Calculated properties

formula & symmetry & system & functional & remark & formation energy per atom [eV atom⁻¹] & experimental value \\
\hline
Sc3AlInN5 & Cm & - & SevenNet-0 (machine-learned potential) & - & -1.33 & - \\
Ni3Sn4 & C2/m & - & PET-OMat-S (machine-learned potential) & - & -0.23 & formation enthalpy = -168 kJ/mol (solution calorimetry in liquid tin) \\
TeSe & C2 & - & rSCAN & doubtful: it includes the strain energy of another functional's geometry & -0.02 & - \\
rhombohedral CdZrS$_{3}$ & R-3c & - & PET-MAD-S 1.6 (machine-learned potential) & - & -1.32 & - \\
monoclinic TaNbW$_{2}$ & C2/c & - & PET-OMAD-S (machine-learned potential) & - & -0.03 & - \\
monoclinic BiSbSe$_{2}$Te & C2/m & 2D sheet, 1-layer & PET-OMAD-S+D3(BJ) (machine-learned potential) & - & -0.11 & - \\
monoclinic TaWS$_{3}$Se & C2/m & - & r²SCAN+rVV10 & - & -1.01 & - \\
Na$_{2}$ReIBr$_{5}$ & - & 2D sheet & DFT (r2SCAN) & doubtful: it includes the strain energy of another functional's geometry & -1.11 & - \\
trigonal CdBrI & P3m1 & 2D sheet, 1-layer & PET-OMAD-S (machine-learned potential) & doubtful: it includes the strain energy of another functional's geometry & -0.83 & - \\
LiPO2H2 & C2/m & - & PBE+D3(BJ) & - & -1.39 & - \\
Ag3HgLi12 & Pm-3m & - & PW91 & - & -0.22 & - \\
orthorhombic FeCoB & Fmmm & - & DFT-PBEsol & - & -0.34 & - \\
Sc2InAlN4 & Cm & - & PW91 & doubtful: it includes the strain energy of another functional's geometry & -1.33 & - \\
PbSeO3 & P21/m & sheet, 1 layer & MACE-MPA-0 (machine-learned potential) & doubtful: it includes the strain energy of another functional's geometry & -1.10 & - \\
orthorhombic CoB (cobalt monoboride) & Pnma & - & DFT (LDA) & doubtful: it includes the strain energy of another functional's geometry & -0.56 & - \\
orthorhombic TaNbAs$_{2}$ & Imm2 & - & rSCAN & doubtful: it includes the strain energy of another functional's geometry & -0.74 & - \\
In3GaAl2P2As4 & P1 & - & PET-MAD-S 1.6 (machine-learned potential) & - & -0.47 & - \\
orthorhombic InAg$_{2}$Sb & Pmm2 & - & DFT (LDA) & - & 0.11 & - \\
hexagonal CoCu & P-6m2 & - & DFT-PBE & - & 0.15 & - \\
orthorhombic Ti$_{2}$NbVN$_{4}$ & Pmmm & - & DFT-PBE & - & -1.31 & - \\
monoclinic In$_{2}$PAs & Cm & - & PET-OMAD-S (machine-learned potential) & - & -0.20 & - \\
gamma-titanium aluminide & P4/mmm & - & PET-MAD-S 1.6 (machine-learned potential) & - & -0.46 & formation enthalpy = -72.7 kJ/mol \\
tetragonal Rb$_{3}$PtO$_{2}$ & P4$_{2}$/mnm & - & SevenNet-0+D3(BJ) (machine-learned potential) & - & -1.01 & - \\
orthorhombic LiZrNbCu & Pmm2 & - & DFT (LDA) & doubtful: it includes the strain energy of another functional's geometry & 0.23 & - \\